Computed values

PBEsol run on NbVO5 in Cm, +2.4% biaxial strain in the (010) plane finished: average volume per atom = 13.4 Å3/atom
AM05 run on ordered Hf0.5Ti0.5O2 in P-4m2 finished: average volume per atom = 10.4 Å3/atom
r2SCAN+D3(BJ) run on Bi8S9 in R-3m finished: average volume per atom = 27.1 Å3/atom
PBE run on SrCaPt3O8 in R3m, under uniaxial strain of -1.6% in the [11-20] direction finished: average volume per atom = 14.1 Å3/atom
Stillinger-Weber (force field) run on ordered CdS0.6Se0.4 in R3m, ε_biax = +3% in the (0001) plane finished: average volume per atom = 27.1 Å3/atom
PET-OMAD-S (machine-learned potential) run on rhombohedral BaTiO3 in R3m, at 15 GPa finished: average volume per atom = 11.6 Å3/atom [experiment: BaTiO3 (R3m) at ambient pressure: volume = 12.85 Å³/atom (diffraction)]
PBEsol run on Ag2NiSn in Fm-3m finished: average volume per atom = 16.3 Å3/atom
PBEsol run on PtNiSi4 in R-3m, at 2.5 gigapascals finished: average volume per atom = 14.4 Å3/atom